| Crystal | Space group | Case | Method | Result | measured |
|---|---|---|---|---|---|
| CuIn₃Sc₁₂ | P4/mmm, #123 | substitutional Cd impurity at the In site (site 1 of 2), 1 of 6 replaced | DFT-PBEsol | lattice constant a 4.439 Å; lattice constant c 17.50 Å; mean distance from the doped site to its 12 nearest neighbours 3.145 Å; change in volume per atom -0.139 % | - |
| Ag₃Ba₂PdSb₄ | P4̄m2, #115 | substitutional Pb impurity at the Ag site (4-fold site), 1 of 12 replaced | DFT-r2SCAN | lattice constant a 4.892 Å; lattice constant c 11.30 Å; mean distance from the doped site to its 4 nearest neighbours 2.982 Å; change in volume per atom 1.511 % | - |
| Ag₆BiMg | P6̄m2, #187 | substitutional Cd impurity at the Ag site (site 2 of 2), 1 of 18 replaced | DFT-r2SCAN | lattice constant a 6.057 Å; lattice constant c 4.797 Å; mean distance from the doped site to its 12 nearest neighbours 3.025 Å; change in volume per atom 0.938 % | - |
| BaCu₂Pt₃ | P6/mmm, #191 | - | DFT-r2SCAN | lattice constant a 5.518 Å; lattice constant c 4.101 Å | - |
| Mo₃S₇SeTa | P3m1, #156 | substitutional P impurity at the S site (site 3 of 7), 1 of 28 replaced | r²SCAN+D3(BJ) | lattice constant a 3.227 Å; lattice constant c 24.75 Å; mean distance from the doped site to its 3 nearest neighbours 2.439 Å; change in volume per atom 0.033 % | - |
| ordered Hf₀.₇₅Zr₀.₂₅C | P4/mmm, #123 | - | DFT-r2SCAN | lattice constant a 3.294 Å; lattice constant c 9.318 Å | - |
| Au₃Yb₇ | P6₃mc, #186 | - | DFT-r2SCAN | lattice constant a 10.12 Å; lattice constant c 6.407 Å | a = 10.372, c = 6.514 Å (diffraction) |
| pyrochlore yttrium iridate | - | substitutional N impurity at the O site (next to 2 Ir), 1 of 28 replaced | DFT-r2SCAN | lattice constant a 10.17 Å; mean distance from the doped site to its 2 nearest neighbours 1.773 Å; change in volume per atom 0.443 % | - |
| dizirconium silicide | I4/mcm, #140 | substitutional Cd impurity at the Si site, dopant: Cd, 25% | DFT-r2SCAN | lattice constant a 6.689 Å; lattice constant c 5.418 Å; mean distance from the doped site to its 10 nearest neighbours 2.899 Å; change in volume per atom 4.155 % | - |
| SiO2 | C2 | Se substituting for Si (site 4 of 4), 25% Se | DFT-PBEsol | lattice constant a 8.840 Å; lattice constant b 11.73 Å; lattice constant c 4.639 Å; mean distance from the doped site to its 4 nearest neighbours 1.839 Å; change in volume per atom -2.310 % | - |
| ordered Mg₀.₂₅Hg₀.₇₅Te | R3m, #160 | - | DFT-r2SCAN | lattice constant a 4.638 Å; lattice constant c 45.18 Å; density 6.726 g/cm³; mean distance to the nearest neighbour 2.829 Å; shortest distance between two atoms 2.806 Å | - |
| Co₄Ga₃Hf₂ | C2/m, #12 | - | DFT-r2SCAN | lattice constant a 7.473 Å; lattice constant b 4.326 Å; lattice constant c 7.815 Å; density 10.61 g/cm³; mean distance to the nearest neighbour 2.464 Å; β of the conventional cell 96.69 ° | - |
| InNb | I4/mmm, #139 | substitutional Ga impurity at the In site, 1 of 12 replaced | DFT-r2SCAN | lattice constant a 9.905 Å; lattice constant c 3.436 Å; mean distance from the doped site to its 12 nearest neighbours 3.099 Å; change in volume per atom -1.088 % | - |
| Ba4PbSn3O12 | Im-3m | Al substituting for Sn, 1 in 6 | DFT-r2SCAN | lattice constant a 8.295 Å; mean distance from the doped site to its 6 nearest neighbours 1.990 Å; change in volume per atom -1.636 % | - |
| Cd2SeTe | Pmm2 | - | DFT-r2SCAN | lattice constant a 4.500 Å; lattice constant b 4.500 Å; lattice constant c 18.92 Å | - |
| SrAuBi | F-43m | - | DFT-PBEsol | lattice constant a 7.060 Å; density 9.317 g/cm³; mean distance to the nearest neighbour 3.057 Å; shortest distance between two atoms 3.057 Å | - |
| AlGaSc | P6̄m2, #187 | substitutional Cd impurity at the Ga site, 1 of 12 replaced | DFT-r2SCAN | lattice constant a 4.372 Å; lattice constant c 3.244 Å; mean distance from the doped site to its 3 nearest neighbours 2.565 Å; change in volume per atom 1.034 % | - |
| O₇WY₃ | C222₁, #20 | - | DFT-r2SCAN | lattice constant a 7.520 Å; lattice constant b 10.45 Å; lattice constant c 7.419 Å | - |
| La2Ag2SiSn | P3m1 | - | DFT-PBEsol | lattice constant a 4.636 Å; lattice constant c 7.757 Å; density 7.364 g/cm³; mean distance to the nearest neighbour 2.864 Å; shortest distance between two atoms 2.712 Å | - |
| Al2B3As3Sb2 | Imm2 | - | DFT-r2SCAN | lattice constant a 3.707 Å; lattice constant b 3.756 Å; lattice constant c 27.54 Å; density 4.804 g/cm³; mean distance to the nearest neighbour 2.246 Å; shortest distance between two atoms 2.175 Å | - |
| BiCu₃Sn₂ | P6₃/mmc, #194 | substitutional In impurity at the Sn site, 1 of 12 replaced | DFT-r2SCAN | lattice constant a 4.222 Å; lattice constant c 15.19 Å; mean distance from the doped site to its 6 nearest neighbours 2.752 Å; change in volume per atom -0.144 % | - |
| Al₃W | C2/m, #12 | - | DFT-r2SCAN | lattice constant a 16.35 Å; lattice constant b 3.610 Å; lattice constant c 8.300 Å | - |
| NiPtRhW | I4̄m2, #119 | substitutional Cu impurity at the Pt site, 1 of 8 replaced | DFT-r2SCAN | lattice constant a 3.790 Å; lattice constant c 7.571 Å; mean distance from the doped site to its 12 nearest neighbours 2.644 Å; change in volume per atom -0.752 % | - |
| As₂La₄SeSi | P2/m, #10 | - | DFT-r2SCAN | lattice constant a 7.589 Å; lattice constant b 4.374 Å; lattice constant c 7.596 Å | - |